First-principles data

ordered ZrMo0.5W0.5N2 [#187], 1:1 superlattice / PET-MAD-S 1.6 (machine-learned potential) / GH: 25.44 GPa / polycrystalline Young's modulus (Hill): 73.60 GPa / elastic stiffness c11: 304.0 GPa / elastic stiffness c12: 288.8 GPa / elastic stiffness c13: 105.8 GPa / elastic stiffness c33: 449.2 GPa
TiVMo2N4 [P-6m2], 1 + 1 superlattice / PET-OMat-S (machine-learned potential) / GH: 198.1 GPa / polycrystalline Young's modulus (Hill): 495.9 GPa / elastic stiffness c11: 587.5 GPa / elastic stiffness c12: 196.9 GPa / elastic stiffness c13: 183.7 GPa / elastic stiffness c33: 701.4 GPa
Zr2Sn2S4SeTe3 [Pm], 2 + 2 superlattice / SevenNet-0 (machine-learned potential) / GH: 9.79 GPa / polycrystalline Young's modulus (Hill): 25.69 GPa / Poisson's ratio (Voigt–Reuss–Hill average): 0.312 / speed of sound (longitudinal, polycrystalline): 2.683 km s⁻¹ / transverse acoustic velocity vT in polycrystalline form: 1.404 km s⁻¹ / θD from the mean sound velocity: 153.7 K
ordered ThNBr0.5Cl0.5 [#11], 2:2 superlattice / r²SCAN / GH: 40.00 GPa / polycrystalline Young's modulus (Hill): 99.86 GPa / Poisson's ratio (Voigt–Reuss–Hill average): 0.248 / speed of sound (longitudinal, polycrystalline): 3.823 km s⁻¹ / transverse acoustic velocity vT in polycrystalline form: 2.212 km s⁻¹ / θD from the mean sound velocity: 266.8 K
Mo6IrPt [#200], 1:1 superlattice / PET-MAD-S 1.6 (machine-learned potential) / GH: 74.73 GPa / polycrystalline Young's modulus (Hill): 200.5 GPa / Γ-point frequency of the computational cell's topmost phonon branch: 186.8 cm-1 / Poisson's ratio (Voigt–Reuss–Hill average): 0.342 / speed of sound (longitudinal, polycrystalline): 4.894 km s⁻¹ / transverse acoustic velocity vT in polycrystalline form: 2.400 km s⁻¹
AgPtCuAl [#123], 1:1 superlattice / EAM (force field) / GH: 51.16 GPa / polycrystalline Young's modulus (Hill): 136.3 GPa / elastic stiffness c11: 188.3 GPa / elastic stiffness c12: 122.5 GPa / elastic stiffness c13: 109.6 GPa / elastic stiffness c33: 163.2 GPa
Mg2Cu2SnSb [#31], 2:2 superlattice / PET-OMat-S (machine-learned potential) / GH: 33.46 GPa / polycrystalline Young's modulus (Hill): 86.29 GPa / Poisson's ratio (Voigt–Reuss–Hill average): 0.289 / speed of sound (longitudinal, polycrystalline): 4.441 km s⁻¹ / transverse acoustic velocity vT in polycrystalline form: 2.417 km s⁻¹ / θD from the mean sound velocity: 295.2 K
FeCoPtNi [#47] / EAM (force field) / GH: 51.75 GPa / polycrystalline Young's modulus (Hill): 142.0 GPa / Γ-point frequency of the computational cell's topmost phonon branch: 277.8 cm-1
Ta2NbVC4 [#187], 1:1 superlattice / SevenNet-l3i5 (machine-learned potential) / GH: 108.3 GPa / polycrystalline Young's modulus (Hill): 280.2 GPa / elastic stiffness c11: 371.3 GPa / elastic stiffness c12: 156.7 GPa / elastic stiffness c13: 98.60 GPa / elastic stiffness c33: 613.6 GPa
ordered Ta0.5Nb1.5CN [#25], 1:1 superlattice / MACE-MPA-0 (machine-learned potential) / GH: 153.1 GPa / polycrystalline Young's modulus (Hill): 397.7 GPa / Γ-point frequency of the computational cell's topmost phonon branch: 683.1 cm-1
ZrSnGeSiO8 [#6], 1:1 superlattice / SevenNet-0 (machine-learned potential) / GH: 99.08 GPa / polycrystalline Young's modulus (Hill): 257.2 GPa / Γ-point frequency of the computational cell's topmost phonon branch: 836.3 cm-1
TaAlAg2 [#49], 2:2 superlattice / EAM (force field) (remark: doubtful: it relaxed to a cell whose proportions differ from the given one's by over 8%) / GH: 21.95 GPa / polycrystalline Young's modulus (Hill): 61.26 GPa / Poisson's ratio (Voigt–Reuss–Hill average): 0.396 / speed of sound (longitudinal, polycrystalline): 3.633 km s⁻¹ / transverse acoustic velocity vT in polycrystalline form: 1.510 km s⁻¹ / θD from the mean sound velocity: 193.1 K
W2TiRuIr4 [#25], 1:1 superlattice / PET-MAD-S 1.6 (machine-learned potential) / GH: 120.6 GPa / polycrystalline Young's modulus (Hill): 313.0 GPa / Poisson's ratio (Voigt–Reuss–Hill average): 0.298 / speed of sound (longitudinal, polycrystalline): 4.803 km s⁻¹ / transverse acoustic velocity vT in polycrystalline form: 2.577 km s⁻¹ / θD from the mean sound velocity: 349.8 K
Sc4AlGaN6 [#59], 2:2 superlattice / PET-MAD-S 1.6+D3(BJ) (machine-learned potential) / GH: 155.9 GPa / polycrystalline Young's modulus (Hill): 375.6 GPa
ordered Al0.5Ga0.5P [#115], 1:1 superlattice / PBE / GH: 49.11 GPa / polycrystalline Young's modulus (Hill): 122.2 GPa / Poisson's ratio (Voigt–Reuss–Hill average): 0.245 / Vickers hardness (empirical model): 7.416 GPa / speed of sound (longitudinal, polycrystalline): 6.784 km s⁻¹ / transverse acoustic velocity vT in polycrystalline form: 3.945 km s⁻¹
Be2YNbSiGe [#156], 1:1 superlattice / PET-OMAD-S (machine-learned potential) / GH: 111.2 GPa / polycrystalline Young's modulus (Hill): 257.1 GPa / Γ-point frequency of the computational cell's topmost phonon branch: 649.4 cm-1
ordered Zn0.5Hg0.5S [#156] / PET-OMat-S (machine-learned potential) / GH: 23.84 GPa / polycrystalline Young's modulus (Hill): 62.88 GPa / elastic stiffness c11: 84.69 GPa / elastic stiffness c12: 42.16 GPa / elastic stiffness c13: 39.10 GPa / elastic stiffness c33: 114.0 GPa
ordered Hf1.5Zr1.5O [#149], 2:2 superlattice / SevenNet-l3i5 (machine-learned potential) / GH: 46.63 GPa / polycrystalline Young's modulus (Hill): 126.0 GPa / Poisson's ratio (Voigt–Reuss–Hill average): 0.352 / speed of sound (longitudinal, polycrystalline): 4.569 km s⁻¹ / transverse acoustic velocity vT in polycrystalline form: 2.185 km s⁻¹ / θD from the mean sound velocity: 279.8 K
Cd4TeSSe2 [P3m1], 1 + 1 superlattice / PBE+D3(BJ) / GH: 10.68 GPa / polycrystalline Young's modulus (Hill): 29.79 GPa / elastic stiffness c11: 63.66 GPa / elastic stiffness c12: 42.37 GPa / elastic stiffness c13: 34.89 GPa / elastic stiffness c33: 74.43 GPa
Cu4O2SeS [P21], 2 + 2 superlattice / MACE-MPA-0 (machine-learned potential) (remark: doubtful) / GH: 10.33 GPa / polycrystalline Young's modulus (Hill): 29.78 GPa / Poisson's ratio (Voigt–Reuss–Hill average): 0.441 / speed of sound (longitudinal, polycrystalline): 4.182 km s⁻¹ / transverse acoustic velocity vT in polycrystalline form: 1.354 km s⁻¹ / θD from the mean sound velocity: 187.6 K
TaNb5C3N3 [P-62m], 2 + 2 superlattice / SevenNet-0 (machine-learned potential) / GH: 87.48 GPa / polycrystalline Young's modulus (Hill): 237.1 GPa / elastic stiffness c11: 383.7 GPa / elastic stiffness c12: 239.5 GPa / elastic stiffness c13: 195.8 GPa / elastic stiffness c33: 424.7 GPa
zinc-blende gallium arsenide / LDA / GH: 44.44 GPa / polycrystalline Young's modulus (Hill): 111.6 GPa / elastic stiffness c11: 117.1 GPa / elastic stiffness c12: 55.43 GPa / elastic stiffness c44: 56.78 GPa / Poisson's ratio (Voigt–Reuss–Hill average): 0.255; vs observed: shear modulus 46.6 GPa, Young's modulus 120 GPa (zincblende), C11 119 GPa (300 K), C12 54 GPa (zincblende, 298 K), C44 59.44 GPa (zincblende, single crystal, 298 K, adiabatic), Poisson's ratio 0.24
ordered InAl0.5Ga0.5O3 [#187], 1:1 superlattice / MACE-MPA-0+D3(BJ) (machine-learned potential) / GH: 78.79 GPa / polycrystalline Young's modulus (Hill): 205.6 GPa / Γ-point frequency of the computational cell's topmost phonon branch: 704.3 cm-1 / Poisson's ratio (Voigt–Reuss–Hill average): 0.305 / speed of sound (longitudinal, polycrystalline): 6.762 km s⁻¹ / transverse acoustic velocity vT in polycrystalline form: 3.582 km s⁻¹
TaVNb2C2N2 [#6], 1:1 superlattice / MACE-MPA-0 (machine-learned potential) / GH: 110.2 GPa / polycrystalline Young's modulus (Hill): 296.4 GPa / Γ-point frequency of the computational cell's topmost phonon branch: 586.2 cm-1 / Poisson's ratio (Voigt–Reuss–Hill average): 0.344 / speed of sound (longitudinal, polycrystalline): 7.160 km s⁻¹ / transverse acoustic velocity vT in polycrystalline form: 3.488 km s⁻¹
ordered W0.5Mo0.5SeS [#156], 4:4 superlattice / GFN1-xTB (tight binding) (remark: doubtful: it relaxed to a cell whose proportions differ from the given one's by over 8%) / GH: 31.51 GPa / polycrystalline Young's modulus (Hill): 79.29 GPa / Poisson's ratio (Voigt–Reuss–Hill average): 0.258
Hf3CN [R32] / MACE-MPA-0 (machine-learned potential) / GH: 103.9 GPa / polycrystalline Young's modulus (Hill): 269.4 GPa / elastic stiffness c11: 371.1 GPa / elastic stiffness c12: 152.5 GPa / elastic stiffness c13: 135.1 GPa / elastic stiffness c33: 400.7 GPa
AlInGaSb3 [#31], 2:2 superlattice / MACE-MPA-0 (machine-learned potential) / GH: 22.09 GPa / polycrystalline Young's modulus (Hill): 57.15 GPa / Poisson's ratio (Voigt–Reuss–Hill average): 0.294 / Vickers hardness (empirical model): 3.335 GPa / speed of sound (longitudinal, polycrystalline): 3.879 km s⁻¹ / transverse acoustic velocity vT in polycrystalline form: 2.096 km s⁻¹
PbGePAs [#8] / PET-OMat-S (machine-learned potential) / GH: 18.32 GPa / polycrystalline Young's modulus (Hill): 48.55 GPa / Γ-point frequency of the computational cell's topmost phonon branch: 259.5 cm-1 / Poisson's ratio (Voigt–Reuss–Hill average): 0.325 / speed of sound (longitudinal, polycrystalline): 3.193 km s⁻¹ / transverse acoustic velocity vT in polycrystalline form: 1.626 km s⁻¹
AlB2P2As [#119] / SevenNet-0 (machine-learned potential) / GH: 42.12 GPa / polycrystalline Young's modulus (Hill): 111.6 GPa / elastic stiffness c11: 170.6 GPa / elastic stiffness c12: 52.55 GPa / elastic stiffness c13: 87.88 GPa / elastic stiffness c33: 160.5 GPa
ordered NbAs0.5P0.5 [#31], 2:2 superlattice / MACE-MPA-0 (machine-learned potential) / GH: 101.0 GPa / polycrystalline Young's modulus (Hill): 258.1 GPa / Poisson's ratio (Voigt–Reuss–Hill average): 0.279 / speed of sound (longitudinal, polycrystalline): 6.690 km s⁻¹ / transverse acoustic velocity vT in polycrystalline form: 3.706 km s⁻¹ / θD from the mean sound velocity: 483.1 K
ordered Sr0.5Ca0.5H2 [#123], 1:1 superlattice / PBE / GH: 28.05 GPa / polycrystalline Young's modulus (Hill): 67.79 GPa / Poisson's ratio (Voigt–Reuss–Hill average): 0.208 / speed of sound (longitudinal, polycrystalline): 5.645 km s⁻¹ / transverse acoustic velocity vT in polycrystalline form: 3.426 km s⁻¹ / θD from the mean sound velocity: 454.5 K
ordered GaSb0.5As0.5 [#115], 2:2 superlattice / PBEsol (remark: doubtful) / GH: 27.82 GPa / polycrystalline Young's modulus (Hill): 71.26 GPa / Poisson's ratio (Voigt–Reuss–Hill average): 0.281 / Vickers hardness (empirical model): 4.200 GPa / speed of sound (longitudinal, polycrystalline): 4.089 km s⁻¹ / transverse acoustic velocity vT in polycrystalline form: 2.257 km s⁻¹